DFT results

Ge2Sb2Se5 (P-3m1, #164)
functional: r2SCAN+D4
volume: 25.0 Å³ per atom

LiBC4N4 (P-43m, #215)
functional: r2SCAN+rVV10
shear modulus: 5 GPa
Young's modulus: 14 GPa

MgAl2S4 (R-3m, #166)
functional: HSE06+D3
volume: 19.7 Å³ per atom
experimental value: MgAl2S4 (Pnma): volume = 19.10 Å³/atom (diffraction)

Sn2Ge2O7 (P-1, #2)
functional: r2SCAN+rVV10
density: 5.56 g/cm³
energy above competing phases: 109 meV/atom
cohesive energy: 4.92 eV/atom

Ba2LuTaO6 (Fm-3m)
functional: DFT-r2SCAN
formation energy: -3.49 eV per atom

MgPd6Cu2 (P42/mnm, #136)
functional: phonons alone in r2SCAN, at 300 K
mean free path of electrons at 300 K in r2SCAN: 16.1 nm

Al2GeSe (I-42d, #122)
functional: HSE06+D3
net magnetic moment: 0.00 μB per atom

ordered PbZr0.5Ti0.5O3(001) slab (P4mm, #99)
functional: DFT-r2SCAN
surface energy: 0.72 J/m²